Q: What does r2SCAN+rVV10 give for Mo₂V₂O₁₁ (C2, #5)?
A: The static dielectric constant ε_0 is 41.5.

Task: estimate the HSE06 hybrid DFT result for ScCsO₂ (R3̄m, #166).
Answer: calculated minimum direct energy gap 4.08 eV

Q: What does r2SCAN meta-GGA give for Pd₂TiMg (Fm3̄m, #225)?
A: The ρ_calc is 7.57 g/cm³, the energy relative to competing phases is 28 meV atom⁻¹, the cohesive energy per atom is 4.26 eV/atom and the N(E_F) is 0.75 per eV per atom.

Task: estimate the r2SCAN meta-GGA result for Cs2Mg2W3O12 (P213).
Answer: high-frequency dielectric constant 2.84, minimum optical phonon frequency at q = 0 35 cm⁻¹ and highest phonon frequency at Γ with the non-analytical term correction 988 cm⁻¹

Task: estimate the HSE06 hybrid DFT result for Ag₂SiP₂ (Ibam, #72).
Answer: calculated minimum direct energy gap 1.00 eV

Task: estimate the r2SCAN+rVV10 result for BeLiP (F4̄3m, #216).
Answer: cell volume per atom 12.9 A^3/atom
In the lab, BeLiP (P4/nmm) shows a volume of 13.15 Å³/atom (diffraction).

Q: What does HSE06 hybrid DFT give for CdHgGeTe₄ (I4̄, #82)?
A: The calculated minimum direct energy gap is 0.91 eV.

Task: estimate the r2SCAN+rVV10, from the Fermi surface result for PbNi₂Lu₂ (Cmmm, #65).
Answer: average plasma frequency 4.50 eV